Computed values

According to rev-vdW-DF2, Ge₂Sc₂Te₅ (space group #164) (P-3m1 order with 29% unlike pairs) has an a of 4.169 angstrom, a unit cell dimension c of 17.06 angstrom, a density of 5.647 g/cm^3 and a mean distance to the closest neighbouring atom of 2.917 angstrom. According to r2SCAN, Sc₂CO (space group #166) (-0.8% biaxial strain in the (0001) plane) has a V/N of 11.9 A^3/atom. According to Tersoff (force field), Ge5Si (space group P3m1) (-2% biaxial strain in the (0001) plane) (remark: without LO-TO splitting) has a highest optical phonon frequency at Γ of 445 cm⁻¹. According to WC, MgGeN₂ (space group #160) has a V/N of 12.3 A^3/atom. At the PBE level, KLiTe2 (space group P63/mmc) (at 0.5 GPa) shows a frequency of the lowest Γ-point optical mode (negative values denote imaginary frequencies) of -40.17 cm⁻¹. At the PBEsol level, PtNi2Fe3 (space group P3m1) (on the lattice of CoNi2Fe3) (remark: doubtful: the cells may differ in a second way, such as a distortion that only some of them made, so their differences needn't come from the stated change) shows a magnetic moment per atom of 1.43 μB/atom. At the PET-MAD-S 1.6+D3(BJ) (machine-learned potential) level, B₆As (space group #166) shows a V/N of 9.1 A^3/atom. According to PET-OMat-S (machine-learned potential), La₃In (space group #194) (-2.4% biaxial strain in the (10-10) plane) has a strain energy E_s of 6.235 meV atom⁻¹ and a mean in-plane stress (negative in compression) of -1.393 GPa. According to LDA, Sn3PO4F3 (space group R3) (+1% biaxial strain in the (0001) plane, other dimensions held) has a hole conductivity effective mass (directional harmonic mean) of 2.636 m0, a strain energy E_s of 0.440 meV atom⁻¹ and a mean in-plane stress (negative in compression) of 0.418 GPa. At the PBE+D3(BJ) level, Cu₂AsCl (space group #187) (at 6 GPa) shows an a of 4.005 angstrom, a unit cell dimension c of 15.18 angstrom, a density of 5.610 g/cm^3, a mean distance to the closest neighbouring atom of 2.272 angstrom, a d_min(Cu–first shell) of 2.312 angstrom and a first-shell Cu bond distance (max.) of 2.514 angstrom. According to TPSS, rutile HfO2 (space group P42/mnm) (remark: doubtful: it includes the strain energy of another functional's geometry) has a ΔH_f of -3.57 eV atom⁻¹. In the lab, HfO2 (monoclinic, P21/c) shows a formation enthalpy of -1113 kJ/mol (298 K). According to MACE-MPA-0 (machine-learned potential), ScLa₂InO₆ (space group #146) has a ΔH_f of -3.16 eV atom⁻¹. According to PBEsol, ordered Si₀.₅Ge₀.₁₂₅Sn₀.₃₇₅ (space group #3) (+3% uniaxial strain along [010]) has a V/N of 25.6 A^3/atom. According to r2SCAN, Ba3HfTi2O9 (space group Amm2) has a ΔH_f of -3.55 eV atom⁻¹. At the PBEsol level, Na₄Mn₄PAs₃ (space group #25) shows a ΔH_f of -0.33 eV atom⁻¹. At the PBEsol level, Be₃ZnSe₄ (space group #215) shows a hole conductivity effective mass (directional harmonic mean) of 0.361 m0, a Hill shear modulus of 44.82 GPa, a Hill Young's modulus E_H of 112.3 GPa, a second-order elastic constant C11 of 117.8 GPa and a second-order elastic constant C12 of 54.65 GPa. At the PBEsol level, a sheet of BiSbS3 (+2.4% biaxial strain in its plane) shows a strain energy E_s of 5.208 meV atom⁻¹ and a mean in-plane stress (σ_xx + σ_yy)/2 (negative in compression) of 1.368 N/m. At the PBEsol level, AgInV2O6 (space group P4/mmm) (remark: doubtful) shows a largest atomic spin magnetic moment of 0.309 μ_B. According to PBE+U, SrCr₂Ga₂O₇ (space group #15) has a magnetic moment per atom of 0.50 μB/atom. At the PBE level, Hf4C3N (space group R-3m) shows a density of 12.83 g/cm^3, a mean distance to the closest neighbouring atom of 2.286 angstrom, an a of 3.272 angstrom, a unit cell dimension c of 31.99 angstrom and a mean bond length between the Hf site and its 6 nearest neighbours of 2.312 angstrom. At the PBE+D3(BJ) level, Sb₂Te₃ (space group #166) shows a frequency of the lowest Γ-point optical mode (negative values denote imaginary frequencies) of 51.82 cm⁻¹. At the PBEsol level, In₃Al₂P₃As₂ (space group #8) (+1.5% biaxial strain in the (001) plane) shows a first-shell Al bond distance (max.) of 2.474 angstrom and an ε_zz (z normal to the (001) plane) of -1.340 %. According to PET-OMAD-S (machine-learned potential), YCd₄SbO₄ (space group #123) (at 2.5 GPa) (remark: without LO-TO splitting) has a highest optical phonon frequency at Γ of 457 cm⁻¹. According to PBEsol, Mn₄HgPb (space group #187) (-2.4% biaxial strain in the (10-10) plane) has a magnetic moment per atom of 0.06 μB/atom. According to PBEsol, MgHgSeTe (space group #156) (remark: without LO-TO splitting) has a highest optical phonon frequency at Γ of 281 cm⁻¹. At the PBEsol level, calcite CaCO₃ (space group #167) (+0.8% biaxial strain in the (0001) plane) shows a calculated direct band gap of 5.115 eV. According to PET-MAD-S 1.6 (machine-learned potential), LaAlO3 (space group I4/mcm) (+1% uniaxial strain along [001]) has a V/N of 10.8 A^3/atom. As measured, unstrained LaAlO3 (Pm-3m) has a volume of 11.11 Å³/atom (diffraction). At the MACE-MPA-0 (machine-learned potential) level, CoCuIn (space group #156) (-1% biaxial strain in the (0001) plane) shows a strain energy E_s of 2.442 meV atom⁻¹ and a mean in-plane stress (negative in compression) of -2.763 GPa. According to PET-OMAD-S (machine-learned potential), GeSi₃C₃Sn (space group #5) (+3% biaxial strain in the (001) plane) has a V/N of 14.3 A^3/atom. At the LDA level, CoNiO₃ (space group #148) (-1.5% biaxial strain in the (0001) plane) shows a magnetic moment per atom of 0.00 μB/atom. At the WC level, CrZrCN (space group #123) (on the lattice of VZrCN) shows a magnetic moment per atom of 0.63 μB/atom. According to r2SCAN+D3(BJ), K₂NaGaAs₂ (space group #72) has a frequency of the lowest Γ-point optical mode (negative values denote imaginary frequencies) of 80.32 cm⁻¹.